DFT results

1. intermetallic LaCoIr (Imma, No. 74): GGA-PBEsol mean atomic volume 17.0 A^3/atom
2. hafnium titanium oxide HfTi7O16 (P1, No. 1), +2% [001] uniaxial strain: r2SCAN meta-GGA calculated band gap 2.82 eV
3. hexagonal La2O3, +1% [11-20] uniaxial strain: GGA-PBEsol (remark: without LO-TO splitting) highest-frequency Γ mode without LO–TO splitting 439 1/cm; vs measured: unstrained La2O3 (P-3m1): highest zone-centre phonon = 408 cm⁻¹ (single crystal, Raman spectroscopy)
4. silver cadmium aluminum selenide AgCd2AlSe4 (Cm, No. 8), [100] axis strained by +3%, remaining dimensions unchanged: HSE06 hybrid DFT calculated band gap 1.10 eV
5. CsRb3P2F10 (Pmm2, No. 25): GGA-PBEsol (remark: doubtful) hole eff. mass (directional harmonic avg.) 5.839 mₑ
6. HgSbAs (P3m1, No. 156): GGA-PBEsol B_0 41 GPa
7. intermetallic Zr2FeIr (P4/mmm, No. 123), parallel spins: r2SCAN meta-GGA net spin moment 0.34 μB/atom
8. intermetallic NbCo2Pb (Fm-3m, No. 225), keeping the NbCo2Sn lattice: GGA-PBEsol optical reflectivity at a wavelength of 589 nm 55.12 %, refractive index at 589 nm 4.631, absorption index k at 589 nm 3.093, refractive index at 193 nm 1.844, absorption index k at 193 nm 2.482
9. vanadium hafnium selenide VHf2Se6 (P-31m, No. 162): BEEF-vdW ΔE_f -1.06 eV/atom
10. high quartz (SiO2), +1.6% [0001] uniaxial strain: BKS (force field) E_strain 1.158 meV/atom, axial stress under uniaxial loading (tensile positive) 1.714 GPa
11. wurtzite ZnO, shear strain of +1.5% between the [11-20] and [1-100] directions: DFT-LDA average electron effective mass 0.15 mₑ; vs measured: unstrained ZnO (hexagonal, P63mc): electron mass = 0.27 m_e (300 K)
12. Ga7P2As4Sb (R3m, No. 160): GGA-PBEsol mean atomic volume 22.7 A^3/atom
13. SbAl4N2As3 (I-4m2, No. 119): GGA-PBEsol mean atomic volume 17.6 A^3/atom
14. copper indium gallium oxide CuIn4GaO8 (F-43m, No. 216): BEEF-vdW (remark: doubtful: the average over energy may be far from the value at the Fermi level itself, and can even change the other way) mean density of states in a window of roughly ±0.4 eV centred on E_F 0.399 states/eV per atom, spin polarization ratio near the Fermi energy -35.60 %
15. intermetallic Ru2NiAl4 (R-3m, No. 166): MACE-MPA-0 (machine-learned potential) (remark: without LO-TO splitting) highest-frequency Γ mode without LO–TO splitting 349 1/cm
16. C4H10N4S2 (P21/c): HSE06+D3 calculated minimum direct band gap 4.870 eV, hole eff. mass (directional harmonic avg.) 2.208 mₑ